DFT results

| Compound | Symmetry | System | expt. | Functional | Remark | Result |
|---|---|---|---|---|---|---|
| MoPt$_2$ | Immm, no. 71 | -2% uniaxial deformation along [010] | unstrained MoPt2 (Immm): volume = 15.06 Å³/atom (diffraction) | DFT-PBEsol | - | average volume per atom 15 Å3/atom |
| AlBNAs | Amm2, no. 38 | - | - | rev-vdW-DF2 | - | Voigt–Reuss–Hill shear modulus 29.96 GPa; Young's modulus E in the Hill approximation 80.79 GPa; Voigt-Reuss-Hill Poisson ratio ν$_{VRH}$ 0.348; longitudinal acoustic velocity (polycrystalline average) 6.353 km/s; transverse acoustic velocity v$_T$ in polycrystalline form 3.065 km/s |
| ScSnTe | P4/nmm | - | - | r²SCAN-L | - | theoretical electronic band gap 0.0 eV |
| chalcopyrite MgSnAs$_2$ | - | - | - | DFT (LDA) | - | theoretical electronic band gap 0.5 eV |
| Li$_2$Ga | Cmcm, no. 63 | -2% uniaxial deformation along [010] | unstrained Li2Ga (Cmcm): volume = 15.83 Å³/atom (diffraction) | DFT-HSE06 | - | average volume per atom 15 Å3/atom |
| Rb$_3$TeO$_3$F$_3$ | R3, no. 146 | lattice parameters set to Cs$_3$TeO$_3$F$_3$ values | - | DFT-r2SCAN | - | lowest optical phonon frequency at Γ (imaginary shown as negative) 54.87 cm⁻¹; average high-frequency dielectric constant 2.253; n$_∞$ (orientational average) 1.501; refractive index difference n$_e$ − n$_o$ -0.015 |
| Sn$_3$C | P$\bar{3}$m1, no. 164 | - | - | DFT-HSE06 | - | theoretical electronic band gap 0.0 eV |
| Ba$_2$MgCd$_3$Ge$_4$ | C222, no. 21 | - | - | DFT-r2SCAN | - | a-axis lattice constant 6.637 Å; lattice parameter b 11.31 Å; lattice parameter c 6.645 Å; density ρ 6.173 g/cc; average nearest-neighbor distance 2.857 Å; d$_{min}$(Mg–first shell) 2.765 Å |
| Mo$_2$RhCu | P4/mmm, no. 123 | - | - | DFT-PBEsol | - | lowest optical phonon frequency at Γ (imaginary shown as negative) 150.2 cm⁻¹ |
| Mn$_3$Pt | Pm$\bar{3}$m, no. 221 | - | ordered moment = 3 μB (for Mn, give or take 0.3, at 77 K, by neutron diffraction, on a powder) | DFT-HSE06 | - | electronic density of states near the Fermi level (within about 0.2 eV) 0.235 states/eV per atom; spin polarization ratio near the Fermi energy -8.01 %; largest on-site spin moment 3.831 Bohr magnetons |
| Cs$_3$KBeBi$_2$ | R3m, no. 160 | - | - | DFT-HSE06 | - | average volume per atom 51 Å3/atom |
| AgY2AsTe2 | I-4m2 | on the lattice of AgIn2AsTe2 | - | DFT-PBEsol | - | lowest optical phonon frequency at Γ (imaginary shown as negative) -33.66 cm⁻¹ |
| Ta$_4$CO | C2/m, no. 12 | - | - | HISS | - | electronic density of states near the Fermi level (within about 0.2 eV) 0.331 states/eV per atom |
| RbCdIrBr$_4$Cl$_2$ | C2, no. 5 | +1.2% biaxial strain parallel to (100) | - | rSCAN | - | theoretical electronic band gap 2.2 eV |
| CuPO$_4$ | I$\bar{4}$, no. 82 | - | - | DFT-HSE06 | - | theoretical minimum direct band gap 2.186 eV |
| Cs$_2$CuAuO$_4$ | Amm2, no. 38 | - | - | DFT-PBEsol | - | theoretical minimum direct band gap 1.051 eV |
| Ta$_4$SiC$_2$As | P$\bar{6}$m2, no. 187 | - | - | PET-OMat-S (machine-learned potential) | - | c$_{44}$ 162.9 GPa; Voigt-Reuss-Hill Poisson ratio ν$_{VRH}$ 0.267; longitudinal acoustic velocity (polycrystalline average) 5.386 km/s; transverse acoustic velocity v$_T$ in polycrystalline form 3.038 km/s; elastic Debye temperature θ$_D$ 416.0 K |
| Sc$_3$Ru$_2$Si | P4/mmm, no. 123 | - | - | DFT-r2SCAN | - | density ρ 6.059 g/cc; average nearest-neighbor distance 2.759 Å; a-axis lattice constant 3.291 Å; lattice parameter c 9.238 Å; avg. NN distance at the Si site (14 neighbors) 2.982 Å |
| Ti$_2$Ag | I4/mmm, no. 139 | +1% uniaxial deformation along [100] | - | rSCAN | - | electronic density of states near the Fermi level (within about 0.2 eV) 0.571 states/eV per atom; ⟨v$_F$⟩ 3.758 10⁵ m/s; E(ε) − E(0) 0.889 meV atom⁻¹; uniaxial stress (+ tensile, − compressive) 1.208 GPa |
| Mn$_2$CoGa | F$\bar{4}$3m, no. 216 | - | saturation moment per atom = 0.505 μB (polycrystal, SQUID magnetometry at 5 K in 5 T) | AM05 | - | magnetization M 1.7 μB per atom |
| BaCd$_2$ | Fd$\bar{3}$m, no. 227 | - | - | DFT-HSE06 | - | electronic density of states near the Fermi level (within about 0.2 eV) 0.807 states/eV per atom |
| downeyite (SeO$_2$) | - | - | - | CHGNet 0.3.0+D3(BJ) (machine-learned potential) | - | lowest optical phonon frequency at Γ (imaginary shown as negative) -75.38 cm⁻¹ |
| Au$_3$NbSeS$_2$Te | Cm, no. 8 | - | - | WC | - | harmonic average of the effective mass of holes over crystal directions 0.425 mₑ |
| CsCuF$_5$ | Immm, no. 71 | - | - | DFT-r2SCAN | - | compression modulus 29 GPa |
| Ta$_5$NbSi$_2$ | P$\bar{4}$m2, no. 115 | - | - | r²SCAN+D3(BJ)-ATM+SOC | - | average volume per atom 16 Å3/atom |
| Pb$_2$Sn$_2$Se$_3$Te | Cm, no. 8 | - | - | DFT (LDA) | - | average volume per atom 28 Å3/atom |
| NaZnAsO$_4$ | I$\bar{4}$, no. 82 | - | - | DFT-r2SCAN | - | enthalpy of formation -1.7 eV atom⁻¹ |
| CsRbPb$_2$STe$_2$ | Cm, no. 8 | sheared by +5.4% between the [001] and [010] axes | - | PET-MAD-S 1.6 (machine-learned potential) | - | E(ε) − E(0) 2.610 meV atom⁻¹; shear stress 0.355 GPa |
| Mo2IrAl9 | P312 | - | - | vdW-DF-C09 | - | electronic density of states near the Fermi level (within about 0.4 eV) 0.331 states/eV per atom |
| CaGeSeO$_6$ | P312, no. 149 | - | - | DFT-HSE06 | without LO-TO splitting | maximum zone-center phonon frequency (no LO-TO splitting) 759 cm⁻¹ |
| Zn$_4$SSe$_2$Te | R3m, no. 160 | - | - | DFT-r2SCAN | - | electronic density of states near the Fermi level (within about 0.2 eV) 0.160 states/eV per atom |
| BeHg$_3$Te$_4$ | I$\bar{4}$2m, no. 121 | - | - | GAM | - | enthalpy of formation 0.0 eV atom⁻¹ |